First-principles data

| crystal | space group | functional | result | experiment |
|---|---|---|---|---|
| YMg$_{5}$Au$_{6}$ | No. 10 | r²SCAN | 400–700 nm absorption cross section per volume of a sphere in water in the small-particle limit 16 μm²/μm³; 700–1350 nm absorption cross section per volume of a sphere in water in the small-particle limit 2.2 μm²/μm³ | - |
| Rb$_{2}$PuBr$_{2}$Cl$_{4}$ | No. 12 | r2SCAN+rVV10 | absolute local spin moment on Pu including SOC 3.68 Bohr magnetons | - |
| Pa3Hg | P4/mmm | r²SCAN | average Bader volume of Pa 24.2 Å³; average Bader volume of Hg 24.3 Å³ | - |
| Sc$_{2}$Pt | No. 189 | r²SCAN | mean atomic volume 20 Å³/atom | Sc2Pt (Pnma): volume 20.24 Å³/atom (diffraction) |
| Rb2TcBr5F | I4mm | r2SCAN+rVV10 | mean atomic volume 30 Å³/atom | - |
| Hf$_{4}$MnPd$_{15}$ | No. 123 | r²SCAN | Mn magnetic moment 4.28 Bohr magnetons | - |
| Li$_{4}$PdPtH$_{4}$ | No. 123 | r²SCAN | Pt–H nearest-neighbor distance 1.65 angstrom; Pd–H nearest-neighbor distance 1.67 angstrom; Li–H nearest-neighbor distance 1.96 angstrom | - |
| C$_{18}$H$_{13}$Br | No. 2 | r2SCAN+rVV10 shifted to the HSE06 gap | long-wavelength refractive index 1.85; ε$_{∞}$ 3.42; real refractive index (589 nm) 1.91; long-wavelength refractive-index anisotropy 0.300; Δn at 589 nm 0.345; ν$_{d}$ 18 | - |